Calculated properties

At the HSE06 level, orthorhombic Ag3PS4 (Pmn21, no. 31) shows a calculated band gap of 2.24 eV. As measured, Ag3PS4 (Pmn21) has a band gap of 2.43 eV (powder, diffuse reflectance).

According to HSE06, orthorhombic Y2Ti3O9 (Pna21, no. 33) has a calculated band gap of 3.92 eV.

At the HSE06 level, orthorhombic CdBeSe2 (Pna21, no. 33) shows a calculated band gap of 2.82 eV.

According to r2SCAN, Ga4As2O9 (Pbam) has a calculated band gap of 4.01 eV.